DFT results

When Sn substituting for Pd in pyrite-type PdN2 [Pa-3] (1 in 16) is calculated with DFT-PBEsol (remark: doubtful: it includes the strain energy of another functional's geometry), the substitution energy is 0.55 eV.
When Co10MoWSi8 [I4/mmm] is calculated with BEEF-vdW (remark: doubtful: it includes the strain energy of another functional's geometry), the formation energy is -0.33 eV/atom.
When a (010) film of HfZr3Nb (about 14 Å thick (on the ordered crystal's own axes), with Ta for the outermost Zr) is calculated with MS-B86bl, the density of states within about 0.2 eV of the Fermi level is 1.257 states/eV per atom.
We ran DFT (LDA) on the (11-20) surface plane of YAgS2 (yttrium silver sulfide) [P3m1, no. 156] (10.0 Å film) and found that its ionization energy is 5.32 eV.
When the (11-20) surface plane of Ru7Co intermetallic [P-6m2, no. 187] (5.4 Å film) is calculated with DFT-r2SCAN (remark: doubtful), the density of states within about 0.2 eV of the Fermi level is 1.099 states/eV per atom, the spin polarisation near the Fermi level is -7.16 % and the largest spin moment on one atom is 2.151 μB.
When the neutral Cd self-interstitial in Cd8S7Se [Pmm2, no. 25] (32-atom cell, from the pure elements) is calculated with DFT-PBEsol, the formation energy is 2.60 eV.
We ran DFT-r2SCAN on a (010)-oriented film of WPt3Ni intermetallic (about 14 Å thick (on the ordered crystal's own axes), with Ir for the outermost Pt) and found that its work function is 5.01 eV.
When U4Ir4TlIn [P4/m] is calculated with PET-OMat-S (machine-learned potential), the formation energy is -0.42 eV/atom.
When a Fe substitutional on vanadium (5-fold site) in V4N3 (vanadium nitride) [I4/mmm, no. 139] (1 in 20) is calculated with r²SCAN+rVV10 (remark: doubtful), the substitution energy is 2.01 eV.
We ran DFT-PBEsol on a neutral Te vacancy in Ba4BiTeO [Cmcm] (28-atom cell, from the pure elements) (remark: doubtful: it relaxed to a cell whose proportions differ from the given one's by over 8%) and found that its formation energy is 4.11 eV.
We ran DFT-PBEsol on a (100)-oriented film of TiPd intermetallic (about 11 Å thick, with Au for the outermost Pd) and found that its mean distance to the nearest neighbour is 2.712 Å, its height between the outermost atoms is 9.226 Å and its distance from a replaced site to the nearest atom of the rest of the film is 2.769 Å.
When a Hf substitutional on Ni in fluorite-type NiSi2 (1 in 8) is calculated with DFT-HSE06, the substitution energy is 3.00 eV.
When lautite (CuAsS) [Pnma] is calculated with DFT-r2SCAN, the density of states within about 0.4 eV of the Fermi level is 0.073 states/eV per atom.
When Nb2V3Fe intermetallic [R-3m, no. 166] is calculated with DFT (LDA), the density of states within about 0.4 eV of the Fermi level is 1.091 states/eV per atom.
We ran DFT-HSE06 on the (11-20) surface of LaPdP [P63/mmc] (6.3 Å film) and found that its computed band gap is 0.38 eV.
We ran DFT-HSE06 on LaTlSeTe [R3m, no. 160] and found that its lattice constant a is 4.534 Å and its lattice constant c is 23.81 Å.
When neutral antisite Sb on the As sublattice (site 2 of 3) in GaAlAsSb [P1, no. 1] (36-atom cell) is calculated with GW (G0W0@r²SCAN), the computed widest gap near the Fermi level is 1.199 eV and the computed gap between filled and empty levels is 1.199 eV.
We ran r²SCAN+SOC on the (10-10) surface plane of Mg3Y3PtPd2 intermetallic [P-62m, no. 189] (6.3 Å film) and found that its work function is 3.15 eV.
We ran Hartree-Fock on Ca2CoSi2O7 [P-421m] and found that its largest spin moment on one atom is 2.798 μB. As measured, it has an ordered moment of 3.1 μB (for Co, give or take 0.2, at 2 K, by neutron diffraction, on a single crystal).
We ran rVV10 on a (0001) film of MgGa2 (about 10 Å thick, with Sn for the outermost Ga) (remark: doubtful) and found that its work function is 4.64 eV.
We ran r²SCAN+SOC on Hf3Nb4C2N5 [Cm, no. 8] and found that its density of states within about 0.4 eV of the Fermi level is 0.317 states/eV per atom.
When a Fe substitutional on Co in HCoOCl [P63mc, no. 186] (25% Fe) is calculated with PBEsol+SOC, the net spin moment of the cell is 13 μB, the largest spin moment on one atom is 3.592 μB and the largest orbital moment on one atom, in size is 0.152 μB.
We ran DFT-PBEsol on Rh3Cu intermetallic [P-6m2, no. 187] and found that its computed band gap is 0.00 eV.
We ran DFT-HSE06 on a neutral N monovacancy (site 2 of 3) in Hf6N5 (hafnium nitride) [C2/m, no. 12] (33-atom cell, N-rich) (remark: doubtful: it includes the strain energy of another functional's geometry) and found that its formation energy is 3.40 eV.